Computed values

At the MS2 level, ScNi4Au intermetallic (F-43m, no. 216) shows a calculated band gap of 0.0 eV.

According to PET-OMat-S (machine-learned potential), LaZnAlGaGe (P4mm, no. 99) (2:2 superlattice) has a volume of 20 Å³ per atom.

At the rev-vdW-DF2 level, IrSeF (P3m1) shows an energy of formation of -0.7 eV per atom.

According to OFR2, body-centered cubic Mo has a volume of 15 Å³ per atom. As measured, it has a volume of 15.57 Å³/atom (diffraction).

At the r²SCAN level, CoNiAu2Cu2In2 (Pmmm, no. 47) (2:2 superlattice) (remark: not the ground state) shows an energy of formation of 0.0 eV per atom.

According to HSE06, CsCl-type RuSi (Pm-3m) has a volume of 12 Å³ per atom.

According to PBEsol+D3(BJ)-ATM, Sr2Cu2AlGaN2 (P4mm, no. 99) (1:1 superlattice) has a volume of 16 Å³ per atom.

According to HISS+SOC, VMo2 intermetallic (P-3m1, no. 164) has a density of states within about 0.4 eV of the Fermi level of 0.417 states/eV per atom.

At the SevenNet-l3i5 (machine-learned potential) level, barium strontium lead bromide (BaSrPb2Br2) (R3m, no. 160) (1:1 superlattice) shows a bulk modulus of 24 GPa.

According to optB88-vdW, V3Ru intermetallic (Cmcm, no. 63) (remark: doubtful: it includes the strain energy of another functional's geometry) has an energy of formation of -0.3 eV per atom.

According to LDA, cerium copper silicide (CeCuSi) (P63/mmc, no. 194) has a net moment of 0.3 μB per atom. When it is measured, the saturation moment per atom is 0.4 μB (powder, 4.2 K, magnetization to 35 T extrapolated to zero field).

According to MS-B86bl, hafnium ruthenium silicide (HfRuSi) (P-6m2, no. 187) has a volume of 16 Å³ per atom.